DFT results

With PBE, we obtain for CoHfO3 [R-3] an average volume per atom of 11.7 Å³ per atom.

Calculations on GaAlPSb [P3m1] (+1% biaxial strain in the (0001) plane) with PBE+D3(BJ) yield an average volume per atom of 24.9 Å³ per atom.

With PBE, we obtain for TiVB [Pnma] an average volume per atom of 11.8 Å³ per atom.

Calculations on Ga2AlAs3 [P3m1] with PBE yield an average volume per atom of 23.7 Å³ per atom.

With r2SCAN, we obtain for TiRuPt2Si8 [P2/m] (at 4 GPa) an average volume per atom of 15.3 Å³ per atom.

Calculations on WSSe [P-6m2] (P-6m2 order with 0% unlike pairs) with PET-OMAD-S+D3(BJ) (machine-learned potential) yield an average volume per atom of 17.6 Å³ per atom.

With PBEsol, we obtain for ordered Ga0.5Al0.5As [Pm] (remark: doubtful: it relaxed to a cell whose proportions differ from the given one's by over 8%) an average volume per atom of 22.8 Å³ per atom.

With PET-OMAD-S (machine-learned potential), we obtain for LaAgPb5 [P4/mmm] (+0.75% biaxial strain in the (001) plane) an average volume per atom of 29.1 Å³ per atom.

With PET-OMat-S (machine-learned potential), we obtain for D022-TiGa3 an average volume per atom of 15.9 Å³ per atom. Measurements on TiGa3 (I4/mmm) find a volume of 15.67 Å³/atom (diffraction).

With rigid-ion Morse (force field), we obtain for normal spinel Mg2SnO4 [Fd-3m] an average volume per atom of 11.6 Å³ per atom.

With PBE, we obtain for Nb5C2N3 [R-3m] (+0.5% biaxial strain in the (10-10) plane) an average volume per atom of 11.1 Å³ per atom.

Calculations on AgCo2Sn [Pmm2] with PBEsol yield an average volume per atom of 14.3 Å³ per atom.

With PBEsol, we obtain for TiIrCoNi [Pmmm] an average volume per atom of 12.2 Å³ per atom.

With PBE, we obtain for rock-salt TiC an average volume per atom of 10.2 Å³ per atom. Measurements on TiC (Fm-3m) find a volume of 10.13 Å³/atom (diffraction).

Calculations on pyrite-type PdSb2 with LDA yield an average volume per atom of 21.9 Å³ per atom. In the lab, it shows a volume of 22.45 Å³/atom (diffraction).

Calculations on ZrNbMo2N4 [P2/m] (+0.75% biaxial strain in the (001) plane) with PET-OMat-S (machine-learned potential) yield an average volume per atom of 11.0 Å³ per atom.

Calculations on SnSiGe2 [I-42d] (-1.5% biaxial strain in the (001) plane) with PBEsol yield an average volume per atom of 24.1 Å³ per atom.

Calculations on ordered Sn0.5Ge0.5S [R-3m] with MACE-MPA-0 (machine-learned potential) yield an average volume per atom of 22.6 Å³ per atom.

With PET-OMat-S (machine-learned potential), we obtain for Na2SeO3 [P321] (+1.5% biaxial strain in the (0001) plane) an average volume per atom of 15.3 Å³ per atom. As measured, unstrained Na2SeO3 (P21/c) has a volume of 14.03 Å³/atom (293 K, diffraction).

With PBEsol, we obtain for ordered Hf0.25Zr0.25Ti0.5Si2 [Amm2] (+1% biaxial strain in the (001) plane) an average volume per atom of 15.2 Å³ per atom.

Calculations on CuMgS2 [P-6m2] with MACE-MPA-0 (machine-learned potential) yield an average volume per atom of 19.8 Å³ per atom.

With PBEsol, we obtain for CrB-type YGe an average volume per atom of 22.5 Å³ per atom.

Calculations on CsSnClIBr [P4/mmm] (-2.4% uniaxial strain along [100]) with PBE yield an average volume per atom of 41.8 Å³ per atom.

Calculations on FeNiSi2 [P21] with SevenNet-0 (machine-learned potential) yield an average volume per atom of 11.2 Å³ per atom.